First-principles data

At the HSE06@PBE level, YNbO₄ in P2/c shows a theoretical energy gap of 5.39 eV. Experiment gives YNbO4 (monoclinic fergusonite, C2/c) a band gap of 4.56 eV (powder, 300 K, diffuse reflectance).

At the HSE06@PBE level, CuPt-ordered InAlP₂ shows a theoretical energy gap of 2.05 eV. Experiment gives Al0.5In0.5P (alloy, F-43m) a smallest direct gap of 2.69 eV (film, 5 K).